Computed values

When Fe2 Sc6 Si1 (Immm, orthorhombic) is calculated with DFT (r2SCAN), the volume is 19.7 Å³ per atom. We ran DFT (r2SCAN) on Be1 Ca1 F1 O4 P1 (P2₁/c, monoclinic) and found that its volume is 11.1 Å³ per atom. Experiment gives it a volume of 11.29 Å³/atom (diffraction). We ran DFT (r2SCAN) on Na3 Np1 S6 U2 (C2/m, monoclinic) and found that its volume is 23.9 Å³ per atom. When Cu1 In3 Se5 (P1, triclinic) is calculated with r2SCAN+rVV10, the volume is 26.7 Å³ per atom. When Sr2NiIrO6 (P21/c) is calculated with r2SCAN+U, the volume is 12.2 Å³ per atom. When VO(HPO4)·2H2O (P21/c) is calculated with r2SCAN+U+rVV10, the volume is 9.0 Å³ per atom. As measured, it has a volume of 9.49 Å³/atom (293 K, diffraction). We ran DFT (r2SCAN) on B4 Nb1 Y1 (Immm, orthorhombic) and found that its volume is 10.4 Å³ per atom. When Hf3 Ni1 Ru2 (P4/mmm, tetragonal) is calculated with DFT (r2SCAN), the volume is 16.6 Å³ per atom. We ran r2SCAN+U on Cd2 Cu1 F9 K3 (C2/m, monoclinic) and found that its volume is 15.3 Å³ per atom. When NaTl3Np3S8 (R-3m) is calculated with r2SCAN+rVV10, the volume is 27.3 Å³ per atom. We ran r2SCAN+rVV10 on Ag1 Ba6 I5 (C2/m, monoclinic) and found that its volume is 42.1 Å³ per atom. We ran DFT (r2SCAN) on ScZr2B6 (P6/mmm) and found that its volume is 10.2 Å³ per atom. We ran DFT (r2SCAN) on SiO2 (P212121) and found that its volume is 15.0 Å³ per atom. Measurements on SiO2 (P3221) find a volume of 12.57 Å³/atom (diffraction). We ran r2SCAN+rVV10 on Eu2 N2 Yb1 (P3̄m1, trigonal) and found that its volume is 19.5 Å³ per atom. When Cr1 Fe5 V6 (Immm, orthorhombic) is calculated with DFT (r2SCAN), the volume is 12.8 Å³ per atom. We ran DFT (r2SCAN) on Au4 Ga2 In2 Sr3 (P3̄m1, trigonal) and found that its volume is 25.8 Å³ per atom.